compound	space group	system	theory	remark	result	expt.
α-AgI3O8	-	O_i, in equilibrium with the competing phases the host would decompose into	r2SCAN with HSE06 band edges	-	formation energy (EF = Eg/2) 0.20 eV	-
HfZrO4	Pc	Ta on Hf's site next to interstitial H, an ordered alloy	PBE0	some electrons of Ta_Hf–H_i(-3) may be the host's own	complex binding energy (positive if bound) for (Ta_Hf-H_i)³⁻ from Ta_Hf²⁻ + H_i¹⁻ 0.51 eV	-
GaPSeS3	P1	interstitial H	HSE06	-	trap level Et − Ev (1+/1-) 1.85 eV; trap depth Ec − Et (1+/1-) 1.29 eV	-
Ca3SbBO3	P63/mmc	Si_B, defect formation energy minimized over growth conditions	r2SCAN with HSE06 band edges	-	energy of formation for net charge +1 with the electron chemical potential at the VBM 0.86 eV; energy of formation for net charge 0 with the electron chemical potential at the VBM 1.63 eV; energy of formation for net charge -1 with the electron chemical potential at the VBM 3.15 eV	-
HfO2	P21/c	V migration by the interstitial mechanism, monoclinic, charge +2, unpaired electrons: 3	r²SCAN	-	migration energy along [1 0 1] 2.61 eV; three-dimensional diffusion barrier (upper limit) 2.86 eV	-
Mg2GeSiN4	Pmn21	H_i	HSE06	-	trap level Et − Ev (1+/1-) 2.81 eV; trap depth Ec − Et (1+/1-) 1.16 eV	-
SrGaH5	Pnma	(100) surface, ending in 3 H over Ga, 2 H, Sr, Sr, 2 H, Ga, H, 2 H and 3 H, from the bulk band edges	r²SCAN	-	electron affinity (EA) 2.19 eV	-
bixbyite diindium trioxide	Ia-3	Zn_In-Ga_In complex	HSE06	shallow levels aren't counted	most negative thermodynamically stable charge state -1 e	-
Ba2Y2O5	C2/m	hole trapped by its own lattice distortion	r²SCAN	-	self-trapping energy EST 0.54 eV; height of the level above the top of the valence band 1.47 eV; lattice distortion energy 0.93 eV; hopping barrier 0.24 eV	-
4H-stannic sulfide	P63mc	P_S, crystallographic site 2a located at 0, 0, 0.12	r2SCAN+rVV10 with HSE06 band edges	further charges may be stable	trap level Et − Ev (3+/0) 1.19 eV; trap depth Ec − Et (3+/0) 0.96 eV; acceptor ionization energy (0/1-) 1.20 eV; trap depth Ec − Et (0/1-) 0.95 eV	-
Ca2RuGa	R3m	-	r2SCAN+rVV10	-	monolayer thickness excluding van der Waals radii 3.67 Å; single-layer strain on separation from the parent crystal 0.7 %; repeat distance per layer in the bulk 7.21 Å; shortest interlayer contact 4.18 Å	-
HgBeS2	Pna21	Al_Be, defect formation energy minimized over growth conditions	r2SCAN with HSE06 band edges	-	formation energy (EF = Eg/2) -0.14 eV	-
MgCdZn2S4	I-42m	(110)-oriented surface, top layer Zn2S2, then MgCdS2 and, on the other side, top layer MgCdS2, then Zn2S2	r²SCAN	-	average surface energy 0.55 J/m2; mean tensile surface stress τ (in-plane average) 0.2 N/m	-
ThSi2-type YSi2	I41/amd	dilute Ta solute	r²SCAN	it replaces Si; with a chemical potential of 0.0 eV for the replaced atom	dissolution energy from the elemental solute 1.44 eV	-
Na2Cu2Si4O11	P-1	(010)-oriented surface, top layer Na, then O and Si, from the bulk band edges	r²SCAN	-	electron affinity (EA) 3.15 eV	-
lanthanum orthoantimonate (LaSbO4)	P21/c	Sb_i	r2SCAN with HSE06 band edges	further charges may be stable	trap level Et − Ev (5+/3+) 1.79 eV; trap depth Ec − Et (5+/3+) 3.17 eV; trap level Et − Ev (3+/2+) 3.63 eV; trap depth Ec − Et (3+/2+) 1.33 eV; trap level Et − Ev (2+/1+) 3.66 eV; trap depth Ec − Et (2+/1+) 1.30 eV	-
LaCuPI	R-3m	-	HSE06	-	calculated monolayer energy gap 1.51 eV	-
Cu3(AsO4)2	P-1	(011) surface, ending in Cu over O	r²SCAN	-	calculated electronic band gap of the surface 0.81 eV	-
BaPO3F	P21/c	(100) surface, ending in Ba over O	r²SCAN	-	surface energy per unit area 0.44 J/m2	-
tetragonal perovskite strontium tin oxide	-	(100)-oriented surface, top layer O, then SrSnO, from the bulk band edges	HSE06	-	VBM depth below vacuum 7.59 eV	SrSnO3 (Pnma): ionisation energy = 7.923 eV (film, 11 nm, in situ UPS)
monoclinic Ba2BiSbO6	-	Sn_Bi	r2SCAN with HSE06 band edges	-	zero-phonon line energy E_ZPL for capture of a hole by the defect with charge -1 1.98 eV; dFC (hole capture, initial charge state -1) 0.78 eV; mean energy of the phonons coupled to hole capture by a centre of charge -1 56 meV; lower-bound estimate of the Huang–Rhys parameter S for hole trapping in charge state -1 14.0; crossing-point barrier for nonradiative multiphonon hole capture by the center in charge state -1 0.46 eV; peak photon energy emitted if hole capture by the -1 charge state is radiative 1.20 eV	-
LaMnTeO6	C2/c	(001) surface, ending in half a plane of La over O	r2SCAN+U	-	perpendicular relaxation of the outermost lanthanum atoms away from the slab's central plane -0.52 Å	-
tetragonal barium metatitanate	-	Cr_Ba	HSE06	further charges may be stable; By its imaginary polar vibration the perfect crystal would distort at 0 K, and these numbers are for the undistorted form	trap level Et − Ev (3+/1+) 1.03 eV; trap depth Ec − Et (3+/1+) 2.32 eV; trap level Et − Ev (1+/0) 2.22 eV; donor ionization energy (1+/0) 1.13 eV	-
Zr3CoC	Cmcm	carbon vacancy (V_C) diffusion, path: the easiest	r2SCAN on a learned potential's paths	-	E_mig 2.47 eV	-